GeMg3O4 (C2/m) | rev-vdW-DF2 | crystallographic density Dx 3.570 g/cm^3 | average nearest-neighbor distance 1.952 angstrom | cell length a 5.747 angstrom | lattice constant b 5.434 angstrom | lattice constant c 12.68 angstrom | angle between the a and c axes of the conventional cell 100.2 degrees
PbTe2Zn (R3m) | PBEsol | crystallographic density Dx 6.190 g/cm^3 | average nearest-neighbor distance 2.740 angstrom | cell length a 4.337 angstrom | lattice constant c 26.08 angstrom | mean Pb-site bond distance (CN = 4) 3.142 angstrom
zincblende InN | PBEsol | crystallographic density Dx 6.890 g/cm^3 | average nearest-neighbor distance 2.160 angstrom | cell length a 4.989 angstrom | mean In-site bond distance (CN = 4) 2.160 angstrom; vs experiment: density = 6.97 g/cm³ (cubic, X-ray), a = 4.98 Å (cubic, 300 K)
Hg2S3Sn (Immm) | PBEsol | crystallographic density Dx 8.059 g/cm^3 | average nearest-neighbor distance 2.749 angstrom | cell length a 3.933 angstrom | lattice constant b 5.498 angstrom | lattice constant c 11.74 angstrom | mean Hg-site bond distance (CN = 6) 2.769 angstrom
ordered TiGe0.5Si0.5 (P4/mmm), under 8 GPa | PBE | crystallographic density Dx 5.662 g/cm^3 | average nearest-neighbor distance 2.691 angstrom | mean Ti-site bond distance (CN = 14) 2.880 angstrom
In4Pd3Sn (P4mm) | PBE+D3(BJ) | crystallographic density Dx 9.388 g/cm^3 | average nearest-neighbor distance 2.845 angstrom | cell length a 3.215 angstrom | lattice constant c 15.36 angstrom | mean first-shell distance ⟨R⟩ for the Pd site 2.990 angstrom
LuInGa2O6 (Cm) | PBEsol | crystallographic density Dx 7.187 g/cm^3 | average nearest-neighbor distance 1.962 angstrom | cell length a 12.47 angstrom | lattice constant b 3.185 angstrom | lattice constant c 6.369 angstrom | angle between the a and c axes of the conventional cell 106.3 degrees
CdPbSn (Fmmm) | r2SCAN | crystallographic density Dx 8.831 g/cm^3 | average nearest-neighbor distance 3.115 angstrom | cell length a 5.861 angstrom | lattice constant b 10.35 angstrom | lattice constant c 10.87 angstrom | mean Cd-site bond distance (CN = 10) 3.151 angstrom
Co6GeSi2 (P-62m) | PBE | crystallographic density Dx 7.643 g/cm^3 | average nearest-neighbor distance 2.295 angstrom | cell length a 5.858 angstrom | lattice constant c 3.527 angstrom | mean first-shell distance ⟨R⟩ for the Co site 2.575 angstrom
zinc-blende SiGe (F-43m) | PBEsol | crystallographic density Dx 3.934 g/cm^3 | average nearest-neighbor distance 2.399 angstrom
L10 CoNi | PBEsol | crystallographic density Dx 9.426 g/cm^3 | average nearest-neighbor distance 2.423 angstrom
MoNb (Imma) | PBE | crystallographic density Dx 9.315 g/cm^3 | average nearest-neighbor distance 2.765 angstrom | cell length a 3.226 angstrom | lattice constant b 4.539 angstrom | lattice constant c 9.197 angstrom | mean Nb-site bond distance (CN = 8) 2.813 angstrom
CdO4Sn3 (P4mm) | rev-vdW-DF2 | crystallographic density Dx 6.129 g/cm^3 | average nearest-neighbor distance 2.230 angstrom | cell length a 3.920 angstrom | lattice constant c 9.391 angstrom | mean Cd-site bond distance (CN = 4) 2.206 angstrom
ordered Sn0.25Ge0.75 (I-42d) | PBE | crystallographic density Dx 5.220 g/cm^3 | average nearest-neighbor distance 2.551 angstrom | cell length a 5.993 angstrom | lattice constant c 11.93 angstrom
Cd3HgS3Te (Cm) | PBEsol | crystallographic density Dx 5.874 g/cm^3 | average nearest-neighbor distance 2.563 angstrom | cell length a 15.68 angstrom | lattice constant b 4.247 angstrom | lattice constant c 7.306 angstrom | angle between the a and c axes of the conventional cell 117.7 degrees
orthorhombic PW | PBEsol | crystallographic density Dx 12.47 g/cm^3 | average nearest-neighbor distance 2.458 angstrom | cell length a 5.691 angstrom | lattice constant b 3.228 angstrom | lattice constant c 6.226 angstrom | mean W-site bond distance (CN = 6) 2.492 angstrom; vs experiment: density = 12.06 g/cm³ (MnP type, direct density measurement), a = 5.722, b = 3.243, c = 6.211 Å (MnP-type orthorhombic, 300 K, Pnma setting, powder X-ray diffraction, on the paper's own axes)
IrPtRuW (Pmm2) | r2SCAN | crystallographic density Dx 19.07 g/cm^3 | average nearest-neighbor distance 2.705 angstrom | cell length a 2.761 angstrom | lattice constant b 4.400 angstrom | lattice constant c 4.818 angstrom | mean Ru-site bond distance (CN = 12) 2.739 angstrom
CrB-type HfNi | r2SCAN | crystallographic density Dx 12.40 g/cm^3 | average nearest-neighbor distance 2.621 angstrom | cell length a 3.209 angstrom | lattice constant b 9.804 angstrom | lattice constant c 4.038 angstrom | mean Hf-site bond distance (CN = 7) 2.669 angstrom; vs experiment: a = 3.202, b = 9.758, c = 4.095 Å (polycrystal, 295 K, X-ray diffraction, on the paper's own axes)
LiO3Ta (P21/c) | PBEsol | crystallographic density Dx 6.514 g/cm^3 | average nearest-neighbor distance 1.914 angstrom | cell length a 6.213 angstrom | lattice constant b 8.218 angstrom | lattice constant c 9.422 angstrom | angle between the a and c axes of the conventional cell 90.13 degrees; vs experiment: LiO3Ta (R3c): density = 7.454 g/cm³
Cu3In7Ni4 (P3m1), under 10 GPa | PBEsol (remark: doubtful) | crystallographic density Dx 9.119 g/cm^3 | average nearest-neighbor distance 2.578 angstrom | shortest In–neighbor distance in the first coordination shell 2.563 angstrom | distance from In to its farthest first-shell neighbor 3.304 angstrom | ΔV/V0 -15.81 %
InN6Y5 (C2/m) | PBEsol | crystallographic density Dx 6.335 g/cm^3 | average nearest-neighbor distance 2.387 angstrom | cell length a 5.916 angstrom | lattice constant b 10.23 angstrom | lattice constant c 5.913 angstrom | angle between the a and c axes of the conventional cell 109.6 degrees
Ge2NbTi (R-3m) | PBEsol | crystallographic density Dx 6.920 g/cm^3 | average nearest-neighbor distance 2.568 angstrom | cell length a 3.625 angstrom | lattice constant c 18.10 angstrom | mean Ge-site bond distance (CN = 6) 2.580 angstrom
ordered FeSn0.5Si0.5 (P-6m2) | PBEsol | crystallographic density Dx 7.380 g/cm^3 | average nearest-neighbor distance 2.403 angstrom | cell length a 5.095 angstrom | lattice constant c 7.760 angstrom | mean Sn-site bond distance (CN = 6) 2.544 angstrom
MnP (P63/mmc) | PBE | crystallographic density Dx 5.467 g/cm^3 | average nearest-neighbor distance 2.355 angstrom | cell length a 3.371 angstrom | lattice constant c 5.302 angstrom | mean P-site bond distance (CN = 6) 2.355 angstrom; vs experiment: MnP (Pnma): density = 5.71 g/cm³
ordered Hf0.25Ti0.75O2 (C222) | PBE | crystallographic density Dx 5.059 g/cm^3 | average nearest-neighbor distance 1.954 angstrom | cell length a 5.441 angstrom | lattice constant b 9.970 angstrom | lattice constant c 5.447 angstrom | mean Hf-site bond distance (CN = 6) 2.068 angstrom
CO6SiSn (P2) | LDA | crystallographic density Dx 3.772 g/cm^3 | average nearest-neighbor distance 1.512 angstrom | cell length a 4.685 angstrom | lattice constant b 5.396 angstrom | lattice constant c 4.937 angstrom | angle between the a and c axes of the conventional cell 116.0 degrees
Cs2S3 (Cmc21) | r2SCAN | crystallographic density Dx 3.421 g/cm^3 | average nearest-neighbor distance 2.631 angstrom | cell length a 7.723 angstrom | lattice constant b 11.13 angstrom | lattice constant c 8.171 angstrom | mean first-shell distance ⟨R⟩ for the Cs site 3.662 angstrom; vs experiment: density = 3.47 g/cm³, a = 7.712, b = 10.939, c = 8.111 Å (diffraction, on the paper's own axes)
CaCdS8Sn6 (P-42m) | r2SCAN | crystallographic density Dx 3.582 g/cm^3 | average nearest-neighbor distance 2.714 angstrom | cell length a 6.396 angstrom | lattice constant c 12.71 angstrom | mean Sn-site bond distance (CN = 4) 2.799 angstrom
O6Pb2SnZr (R3m) | PBE | crystallographic density Dx 8.146 g/cm^3 | average nearest-neighbor distance 2.139 angstrom | cell length a 5.888 angstrom | lattice constant c 14.67 angstrom | shortest interatomic distance involving Pb 2.465 angstrom
NaCl-type SbSn, +3% equibiaxial strain in (001) | r2SCAN | crystallographic density Dx 6.551 g/cm^3 | average nearest-neighbor distance 3.047 angstrom | shortest Sb–neighbor distance in the first coordination shell 3.047 angstrom | distance from Sb to its farthest first-shell neighbor 3.163 angstrom | εzz (z normal to the (001) plane) -0.769 %; vs experiment: unstrained SbSn (B1, Fm-3m): density = 6.94 g/cm³
AgLi3 (I4/mmm) | PBEsol | crystallographic density Dx 3.317 g/cm^3 | average nearest-neighbor distance 2.809 angstrom | cell length a 4.088 angstrom | lattice constant c 7.708 angstrom | mean Ag-site bond distance (CN = 12) 2.837 angstrom
Ag3BS3 (R-3c) | PBE | crystallographic density Dx 4.883 g/cm^3 | average nearest-neighbor distance 2.167 angstrom | cell length a 10.54 angstrom | lattice constant c 18.25 angstrom | mean first-shell distance ⟨R⟩ for the S site 1.826 angstrom